When epsilon-Au3In is calculated with DFT (PBEsol), the volume is 18 Å³ per atom. As measured, it has a volume of 17.98 Å³/atom (diffraction).
We ran MACE-MPA-0 (machine-learned potential) on AsIn3S3 (Cm) (ε_biax = -2.25% in the (010) plane) and found that its volume is 28 Å³ per atom.
We ran optB88-vdW on PPb (P-3m1) and found that its volume is 25 Å³ per atom.
We ran DFT (PBEsol) on AlAuB4 (P6/mmm) (at 12 GPa) and found that its volume is 9 Å³ per atom.
We ran MACE-MPA-0 (machine-learned potential) on BiTi7 (I4/mmm) and found that its volume is 18 Å³ per atom.
When CoGeNi (I4mm) is calculated with DFT (LDA), the volume is 11 Å³ per atom.
When Br6C6 (P2_1/c) is calculated with r²SCAN+D3(BJ)-ATM, the volume is 22 Å³ per atom.
When B2F8Sr (P-3m1) is calculated with rev-vdW-DF2, the volume is 13 Å³ per atom. Experimentally, B2F8Sr (Pbca) has a volume of 14.03 Å³/atom (296 K, diffraction).
We ran hybrid DFT (HSE06) on Gd2S3-type yttrium(III) oxide (at 2.5 GPa) and found that its volume is 13 Å³ per atom. Experiment gives Y2O3 (Ia-3) at ambient pressure a volume of 14.87 Å³/atom (diffraction).
When Co2La2Si (R-3m) is calculated with DFT (PBEsol), the volume is 23 Å³ per atom.
We ran DFT (r2SCAN) on Cd3Hg3TeS3Se2 (Cm) and found that its volume is 28 Å³ per atom.
When Zr3TiSe8 (Cmmm) is calculated with WC, the volume is 25 Å³ per atom.